Computed values

compound  space group  lab value  theory  volume [Å³/atom]
In3AlN2AsP  P1  -  PBEsol  21
cristobalite-type GeO<sub>2</sub>  P4<sub>1</sub>2<sub>1</sub>2  GeO2 (P42/mnm): volume = 9.26 Å³/atom (diffraction)  r²SCAN  15
AgAu<sub>2</sub>Ca<sub>2</sub>In<sub>3</sub>Y  Amm2  -  MACE-MPA-0 (machine-learned potential)  24
Al<sub>2</sub>Ga<sub>3</sub>P<sub>2</sub>Sb<sub>3</sub>  Cm  -  PBEsol  25
Cd<sub>2</sub>Se<sub>5</sub>Zn<sub>3</sub>  I-4m2  -  PET-MAD-S 1.6+D3(BJ) (machine-learned potential)  25
tetragonal KN<sub>3</sub>  -  volume = 16.62 Å³/atom (diffraction)  PBEsol  16
CoPt<sub>5</sub>  P4/mmm  -  SevenNet-0 (machine-learned potential)  15
PtSSe  R-3m  -  HSE06+D3  20
Al<sub>2</sub>S<sub>3</sub>  Cmc2<sub>1</sub>  -  rVV10  20
Fe<sub>2</sub>Mg  P6<sub>3</sub>/mmc  -  EAM (force field)  15
Ga6NSb3As2  Pm  -  PET-OMAD-S (machine-learned potential)  23
GaO  P4<sub>1</sub>2<sub>1</sub>2  -  MACE-MPA-0 (machine-learned potential)  16